Calculated properties

AlGaO3 (R3c, no. 161), uniaxially strained by +0.5% along [0001] by DFT-PBEsol → direction-averaged hole mass mh (harmonic mean) 1.461 m_0, ΔE vs. the undeformed cell 0.200 meV atom⁻¹
Ti3HfCN3 (R3m, no. 160), (0001) in-plane biaxial strain of +4.5% by PET-OMAD-S (machine-learned potential) → ΔE vs. the undeformed cell 54.14 meV atom⁻¹, mean in-plane normal stress in the tension-positive convention 18.45 GPa
Sn2GeSiO8 (R3m) by DFT (r2SCAN) → atomic volume 23.4 A^3/atom
CsCl-type caesium bromide by hybrid DFT (HSE06) → theoretical lowest direct band-gap energy E_dir 5.687 eV [measured: band gap = 7.18 eV]
Nb6BiSb (Pm-3), -1.5% biaxial strain in the (001) plane by DFT-PBEsol → density 10.30 g/cm³, avg. NN distance rNN 2.667 Å, shortest Bi nearest-neighbour distance 2.909 Å, maximum distance from Bi to its first-shell neighbors 2.962 Å, perpendicular strain ε⊥ along the (001) normal 1.021 %
transjordanite (dinickel phosphide), uniaxially strained by -3.6% along [0001] by MACE-MPA-0 (machine-learned potential) → ΔE vs. the undeformed cell 4.889 meV atom⁻¹, uniaxial normal stress (compression negative) -3.712 GPa
Ni4AgCoSn2 (R3m, no. 160) by PET-OMat-S (machine-learned potential) (remark: without LO-TO splitting) → ω_max(Γ) 214 cm-1
Li2CuP (Cmcm) by DFT-PBEsol → atomic volume 14.2 A^3/atom [measured: Li2CuP (P-3m1): volume = 13.68 Å³/atom (diffraction)]
Ca3FeTa2O9 (C2, no. 5) by PBE+U → atomic volume 12.5 A^3/atom
HfZrNb2O8 (P2), on the lattice of HfZrTi2O8 by TPSS → theoretical band gap 0.00 eV
FeCo3 (Cmmm), -2.4% biaxial strain in the (001) plane by DFT (LDA) (remark: doubtful) → ΔE vs. the undeformed cell -2.603 meV atom⁻¹, mean in-plane normal stress in the tension-positive convention -10.27 GPa
Be2PI (P3m1, no. 156), at the lattice parameters of Be2AsI by hybrid DFT (HSE06) → theoretical band gap 2.45 eV